PBEsol gives the cubic TiRuRhZn (110) surface (F-43m) (8.5 Å film) a calculated band gap of 0.00 eV. r²SCAN predicts that As substituting for Si (next to 6 Pt and 3 Ti) in Ti3Pt4Si4 (C2/m) (1 in 12) has a lattice constant a of 7.833 Å, a lattice constant b of 12.66 Å, a lattice constant c of 3.913 Å, a mean distance from the doped site to its 9 nearest neighbours of 2.637 Å and a change in volume per atom of 0.923 %. PET-OMat-S (machine-learned potential) predicts that a Pb_Al center (8-fold site) in tetragonal RuRh2Al3 (P4/mmm) (1 in 12) has a substitution energy of 3.51 eV. r2SCAN+rVV10 gives a V_S^× center (site 4 of 5) in trigonal TiPt4S10 (P-3m1) (45-atom cell, from the pure elements) a formation energy of 2.12 eV. WC predicts that a V_Se^× center in a sheet of HfSeHBr (36-atom cell, from the pure elements) (remark: doubtful: it includes the strain energy of another functional's geometry) has a formation energy of 3.23 eV. r²SCAN predicts that the tetragonal SrCuSF (100) surface (P4/nmm) (5.8 Å film) has a surface energy of 0.76 J/m2. r²SCAN predicts that a film, in (110) orientation, of TiIrO4 (about 9 Å thick ({100} on the underlying tetragonal axes), with Se for the outermost O) has a work function of 5.52 eV. HSE06 predicts that the rhombohedral PdPbF6 (11-20) surface (R-3m) (11.0 Å film) has a mean distance to the nearest neighbour of 1.995 Å, a distance between the film's outermost nuclei of 9.994 Å and a shortest distance between two atoms of 1.881 Å. DD-PBE0 predicts that orthorhombic NbVO5 (Pnma) has a calculated widest gap near the Fermi level of 3.652 eV and a calculated gap between filled and empty levels of 3.652 eV. r²SCAN gives tetragonal Cs2MnF5 (P4/mmm) (remark: not the ground state) a largest spin moment on one atom of 3.439 μB. rVV10 predicts that a V_Ag^× center in rhombohedral Ag2RhCl6 (R-3) (36-atom cell) has a density of states within about 0.4 eV of the Fermi level of 0.906 states/eV per atom. r²SCAN gives Cu substituting for Mg in MgZrPtPd (F-43m) (1 in 8) a substitution energy of 1.00 eV. PBEsol+DMFT predicts that Pd substituting for Pt in CoPt3Se8 (R-3m) (16.7% Pd) has a largest lasting moment of a d shell in the paramagnet of 0.112 μB and a largest instantaneous moment of a d shell of 1.329 μB. LDA gives Zr substituting for Ti (site 1 of 2) in Ti4BiN2S (P-6m2) (1 in 16) a density of states within about 0.4 eV of the Fermi level of 0.526 states/eV per atom. PBEsol+DMFT gives orthorhombic Sc4FeCo3 (Fmmm) a largest lasting moment of a d shell in the paramagnet of 0.377 μB, a largest instantaneous moment of a d shell of 1.685 μB and a mass enhancement of the quasiparticles of 1.385. PBEsol gives the tetragonal WVO4 (110) surface (I4_1md) (7.1 Å film) a surface energy of 1.27 J/m2. r2SCAN+SOC predicts that the tetragonal Ba3MgAg2 (110) surface (P4/mmm) (11.4 Å film) has a work function of 2.33 eV. DD-r2SCANH gives a P_N center (site 1 of 3) in orthorhombic Mg2LaTaN4 (Pmn2_1) (1 in 16) a calculated widest gap near the Fermi level of 3.798 eV and a calculated gap between filled and empty levels of 3.798 eV. HSE06 gives the (110) surface of Pb2SSe (I41/amd) (4.2 Å film) a calculated smallest direct gap of 2.439 eV. Experiment gives bulk PbS0.5Se0.5 (alloy, Fm-3m) a band gap of 0.33 eV (300 K). GAM gives a Zn_Mn center in L12 MnNi3 (1 in 8) (remark: doubtful: it includes the strain energy of another functional's geometry) a substitution energy of 0.28 eV. HSE06 gives Mo substituting for W (next to 8 Nb) in TaNb3W4 (Pmmm) (12.5% Mo) a density of states within about 0.4 eV of the Fermi level of 0.609 states/eV per atom. r²SCAN gives a V_Sn^× center (site 2 of 3) in trigonal AuCu5Sn3Bi3 (P3m1) (36-atom cell) a mean outward shift of the defect site's first shell of neighbours of 0.022 Å and a largest shift of a host atom of 0.084 Å. Stillinger-Weber (force field) predicts that the hexagonal Cd2ZnS3 (10-10) surface (P6_3mc) (10.4 Å film) has a surface energy of 0.83 J/m2. DD-r2SCANH gives a N_O center (site 2 of 2) in orthorhombic CaSn2O3 (Pnma) (8.33% N) a calculated gap between filled and empty levels of 1.344 eV, a net spin moment of the cell of 1 μB and a largest spin moment on one atom of 0.439 μB. HSE06 gives a Cl_Se center in rhombohedral Pb8SSe3Te4 (R-3m) (1 in 6) (remark: doubtful: it includes the strain energy of another functional's geometry) a substitution energy of 0.11 eV. r2SCAN+rVV10 predicts that a neutral Fe vacancy (site 2 of 2) in MnFe6Ga6 (Immm) (26-atom cell, from the pure elements) (remark: doubtful: it includes the strain energy of another functional's geometry) has a formation energy of 1.86 eV. vdW-DF3-opt1 gives a N_P center in rhombohedral Ga4Al2PAs5 (R3) (1 in 4) (remark: doubtful: it includes the strain energy of another functional's geometry) a substitution energy of 0.90 eV. r²SCAN predicts that a Li_Pd center in hexagonal PdCu2Sn2 (P-6m2) (1 in 6) has a substitution energy of 0.50 eV. N12 gives tetragonal K2TlFeO4 (I-4) (remark: not the ground state) a net magnetic moment of 0.62 μB/atom. HISS gives monoclinic Na5H4F (C2/m) a mean electron effective mass of 0.55 m_e. r2SCAN+rVV10 predicts that an In_Se center in monoclinic PdSe2O5 (C2/c) (1 in 8) has a lattice constant a of 11.68 Å, a lattice constant b of 5.559 Å, a lattice constant c of 7.028 Å, a mean distance from the doped site to its 3 nearest neighbours of 2.126 Å and a change in volume per atom of -5.665 %. HSE12 predicts that a sheet of NbMo2SSe5 has a work function of 5.73 eV.